When orthorhombic Sn2GeSiO8 (Cmmm, #65) (uniaxial strain ∥ [001]: -2.4%) is calculated with MACE-MPA-0 (machine-learned potential), the volume is 10.6 Å³/atom.
We ran DFT-PBEsol on monoclinic MgCd2ZnSe4 (magnesium cadmium zinc selenide) (Pm, #6) and found that its volume is 26.2 Å³/atom.
We ran PET-OMat-S (machine-learned potential) on rhombohedral YNbC2 (yttrium niobium carbide) (R-3m, #166) and found that its volume is 13.3 Å³/atom.
We ran DFT-PBEsol on orthorhombic TaWMoP3 (tantalum tungsten molybdenum phosphide) (Amm2, #38) (uniaxial strain ∥ [100]: +2.4%) and found that its volume is 14.7 Å³/atom.
We ran DFT-PBEsol on cubic MgCdAl4O8 (magnesium cadmium aluminum oxide) (F-43m, #216) and found that its volume is 10.1 Å³/atom.
We ran PET-OMAD-S+D3(BJ) (machine-learned potential) on rhombohedral BiSbTe3 (R3m, #160) and found that its volume is 30.6 Å³/atom.
We ran DFT-PBEsol on orthorhombic CrSb2 (chromium antimonide) (Pnnm, #58) (remark: not the ground state) and found that its volume is 21.4 Å³/atom. Experimentally, it has a volume of 22.59 Å³/atom (diffraction).
We ran r²SCAN+rVV10 on tetragonal SnSiTe (P4/nmm, #129) (biaxially strained by +1.6% in the (001) plane) and found that its volume is 25.4 Å³/atom.